First-principles data

Formula, Space group, Case, Theory, Remark, Calculated E_g [eV], expt.
rock-salt silver chloride, Fm-3m, -, PW91, -, 0.88, band gap = 3.25 eV
Pd2PtCo3O6, C2/m, P = 5 GPa, DFT-PBE, -, 0.00, -
LiNbO3-type zinc metagermanate, R3c, "+2% biaxial strain in (10-10), no Poisson relaxation", HSE06@PBE, -, 2.57, -
CuAu-ordered AlGaN2, -, "+2% biaxial strain in (001), no Poisson relaxation", PBEsol+D3, -, 2.62, -
WSeO6, Cmm2, using the WMoO6 cell parameters, revTPSS, -, 0.00, -
FeIrPt2, Fm-3m, -, DFT (LDA), -, 0.00, -
SrPbTi2O6, Pmm2, using the BaPbTi2O6 cell parameters, PBEsol0, -, 4.07, Pb0.5Sr0.5TiO3 (alloy): optical gap = 3.55 eV (film)
CsAuBr3, I4/mmm, on the lattice of CsAuCl3, r2SCAN+D4, -, 0.00, "unstrained CsAuBr3 (distorted perovskite, I4/mmm): optical gap = 1.6 eV (optical reflectivity)"
Fe2Co2PtNi3, P4mm, "uniaxially strained by -3% along [001], zero transverse strain", DFT-PBE, -, 0.00, -
TaMoSe3Te, P3m1, uniaxially strained by -1% along [1-100], DFT (LDA), -, 0.00, -
CdSc2SnO6, P-6m2, -, SCAN, -, 0.00, -
ZnCuS2, P4/nmm, at 2 GPa, DFT (LDA), -, 0.00, -
hydrophilite (calcium chloride), -, -1.2% equibiaxial strain in (010), HSE06@PBE, doubtful: the cell may not be fully relaxed, 6.98, "unstrained CaCl2 (Pnnm): band gap = 10.5 eV (single crystal, XPS and quantum yield)"
GaAl3B2As6, Cm, -, HSEsol, -, 0.99, -
In5As3Sb2, I-4m2, -0.8% equibiaxial strain in (001), DFT-PBEsol, -, 0.00, "InAs0.6Sb0.4 (random alloy without CuPt ordering, F-43m): band gap = 0.12 eV (film, 13 K, photoluminescence)"
GaAlO3, R32, "-3.6% biaxial strain in (10-10), no Poisson relaxation", PBE+SOC, -, 4.48, "GaAlO3 (alloy, R-3c): band gap = 6.45 eV (film, XPS energy-loss onset)"